DFT results

Within DFT (r2SCAN), M'-YTaO4 (P2/c) is found to have a lowest optical phonon at the zone centre (negative if imaginary) of 119.6 cm⁻¹, a mean electronic relative permittivity of 4.299 and a long-wavelength refractive index (mean over directions) of 2.073. Within DFT (r2SCAN), tetragonal BeZnGe2N4 (I-4) (remark: without LO-TO splitting) is found to have a highest zone-center phonon of 765 cm⁻¹. Within DFT (PBEsol), cubic Na8Se3O (Pm-3m) is found to have a static dielectric constant of 9.9. tetragonal Ir3In2Al (P4/mmm) was studied in DFT (r2SCAN), where its density of states within about 0.2 eV of the Fermi level equals 0.306 states/eV per atom. Within hybrid DFT (HSE06), ScCuSnS3 (P21/m) is found to have a calculated band gap of 1.55 eV. Within DFT (r2SCAN), rhombohedral CdHg6S7 (R3m) is found to have a density of 7.040 g/cm³, a mean distance to the nearest neighbour of 2.562 Å, a lattice constant a of 4.189 Å, a lattice constant c of 71.73 Å and a mean distance from the Hg site to its 4 nearest neighbours of 2.566 Å. Within optPBE-vdW, triclinic CuNb2O6 (P-1) (remark: not the ground state) is found to have a magnetic moment of 0.11 μB per atom. tetragonal InAl2P2As (I-4m2) (-1.2% uniaxial strain along [110]) was studied in PET-OMAD-S (machine-learned potential), where its volume equals 22.7 Å³ per atom. Within MACE-MPA-0+D3(BJ) (machine-learned potential), monoclinic LiCu3O2 (P2) is found to have a volume of 12.5 Å³ per atom. tetragonal Ba2Sr2P2O (I4/mmm) was studied in hybrid DFT (HSE06) (remark: without LO-TO splitting), where its highest zone-center phonon equals 337 cm⁻¹. Within hybrid DFT (HSE06), rhombohedral KLu2FeS6 (R-3) is found to have a volume of 25.6 Å³ per atom. hexagonal PdNiP (P-62m) was studied in DFT (r2SCAN), where its volume equals 12.5 Å³ per atom. Within OFR2, tetragonal WAl3 (P4/mmm) is found to have a volume of 15.4 Å³ per atom. Within DFT (LDA), Hf4CO3 (P4/mmm) (on the lattice of Hf4CN3) is found to have a density of states within about 0.2 eV of the Fermi level of 0.383 states/eV per atom. Within PET-OMAD-S (machine-learned potential), tetragonal MgAg2Cu (I4/mmm) (-1.2% biaxial strain in the (110) plane) is found to have a volume of 15.4 Å³ per atom. cubic ZrSi5N8 (F-43m) was studied in PBE0, where its bulk modulus equals 290 GPa. hcp Mg (P63/mmc) (-1.2% uniaxial strain along [11-20]) was studied in MS-B86bl, where its volume equals 23.2 Å³ per atom. When unstrained Mg (P63/mmc) is measured, the volume is 23.79 Å³/atom (diffraction). Within DFT (r2SCAN), Ca3Cu2Zn2P4 (P-3m1) (-4.5% uniaxial strain along [0001], other dimensions held) is found to have a mean distance to the nearest neighbour of 2.514 Å, a shortest distance from Zn to its first shell of neighbours of 2.414 Å and a longest distance from Zn to its first shell of neighbours of 2.461 Å. Within DFT (LDA), monoclinic Al4GeO8 (C2/m) (remark: doubtful: it includes the strain energy of another functional's geometry) is found to have a formation energy of -3.09 eV per atom. Within MEAM (force field), L12-ordered CoPt3 (+3.6% shear strain between [110] and [001]) is found to have an energy relative to the unstrained cell of 5.410 meV/atom and a shear stress of 3.361 GPa. Within DFT (LDA), tetragonal LaPd5P (P4/mmm) is found to have a formation energy of -0.68 eV per atom. Within DFT (PBEsol), Fe9SnSi2 (Immm) is found to have a calculated band gap of 0.00 eV. tetragonal NbRhZn (I4mm) was studied in OFR2, where its volume equals 14.9 Å³ per atom. Within DFT (PBEsol), rhombohedral Au2LiZn4 (R-3m) is found to have a bulk modulus of 96 GPa.